Ni5PdCoFe7 in P4mm, -1.5% biaxial strain in the (001) plane, other dimensions held by MACE-MPA-0 (machine-learned potential) -> ΔE vs. the undeformed cell 6.122 meV per atom, avg. in-plane stress (+ = tension) -5.753 GPa
TiMnO3-I, -4.5% biaxial strain in the (0001) plane by PBE+U -> net magnetization 0.0 μB/atom
SbBN2 in Pmmn, on the lattice of AlBN2 by rev-vdW-DF2 -> mean distance to the closest neighbouring atom 1.508 angstrom, average of the 3 shortest interatomic distances from the Sb site 1.917 angstrom
Fe2Co4InPb in R-3m by SevenNet-0 (machine-learned potential) -> ΔEf 0.2 eV atom⁻¹
β-tin Ge in I4_1/amd by GFN1-xTB (tight binding) -> lowest zone-centre optic mode frequency (negative when imaginary) 69.68 cm⁻¹
Y2Si2O7 in P21/m by PBE -> electron effective mass 0.48 m_0
Pb2ZrSnO6 in Amm2, -3% biaxial strain in the (100) plane, other dimensions held by r²SCAN -> electron effective mass 0.34 m_0
Cd2MgS2Se in P3m1 by PET-OMat-S (machine-learned potential) -> ΔEf -0.9 eV atom⁻¹
HgInO in P4/mmm by SevenNet-l3i5 (machine-learned potential) (remark: doubtful: it relaxed to a cell whose proportions differ from the given one's by over 8%; without LO-TO splitting) -> highest-frequency Γ mode without LO–TO splitting 284 cm⁻¹
Pb2TlCsF6 in R3, -1% biaxial strain in the (0001) plane by PBE -> ΔE vs. the undeformed cell 0.758 meV per atom, avg. in-plane stress (+ = tension) -0.443 GPa
Ru2ThGe2 in I4/mmm by PET-OMat-S (machine-learned potential) -> polycrystalline shear modulus in the Voigt-Reuss-Hill approximation 69.33 GPa, Young's modulus (Voigt–Reuss–Hill average) 180.9 GPa, C11 241.1 GPa, C12 140.0 GPa, C13 101.2 GPa, C33 229.0 GPa
Ni2MnGa in Fm-3m by r²SCAN -> electronic DOS in a window of about ±0.2 eV centered on the Fermi energy 0.684 states/eV per atom, average vF 4.282 10⁵ m/s, near-EF spin polarization -49.39 %, maximum local spin moment 3.597 μB; vs experiment: ordered moment 3.84 μB (L2_1 austenite, for Mn, neutron diffraction)
AlBP2 in P1, P1 order by PET-OMat-S (machine-learned potential) -> ΔEf -0.3 eV atom⁻¹
TaS2, ultrathin sheet, -2% biaxial strain in its plane by PBE -> mean distance to the closest neighbouring atom 2.466 angstrom, vertical height h between the lowest and highest atoms 3.169 angstrom, shortest bond length from Ta to its first coordination sphere 2.466 angstrom, longest Ta bond length in the first coordination shell 2.466 angstrom
BiSbTe3 in Cm by r2SCAN+D3(BJ) -> ΔEf -0.2 eV atom⁻¹
β-cristobalite SiO2 in I-42d, -0.5% biaxial strain in the (001) plane by PBE -> ε(0) 4; vs experiment: unstrained SiO2 (amorphous, vitreous silica): static permittivity 3.8 (293 K)
MgO in F-43m by rigid-ion Morse (force field) -> cell volume per atom 12 A^3/atom; vs experiment: MgO (Fm-3m): volume 9.34 Å³/atom (diffraction)
InCuO2 in R3m, at 1.5 GPa by LDA+U -> cell volume per atom 13 A^3/atom; vs experiment: InCuO2 (R-3m) at ambient pressure: volume 13.60 Å³/atom (diffraction)
tetragonal CrB by rev-vdW-DF2 -> electronic DOS in a window of about ±0.2 eV centered on the Fermi energy 0.522 states/eV per atom
ZnLi2OSe in P4/mmm, +2.4% uniaxial strain along [100] by PBE -> cell volume per atom 13 A^3/atom
ReWO6 in P4/mmm, at 10 GPa by RPBE -> computed electronic band gap 0.0 eV
AlGaN2 in Cm, Cm order with 50% unlike pairs by PBE+D3 (remark: doubtful: it includes the strain energy of another functional's geometry) -> ΔEf -1.0 eV atom⁻¹
SnGeN2 in Ima2 by PBE0@PBE -> computed electronic band gap 1.9 eV
SnZnO3 in R32 by PBEsol -> electron effective mass 0.18 m_0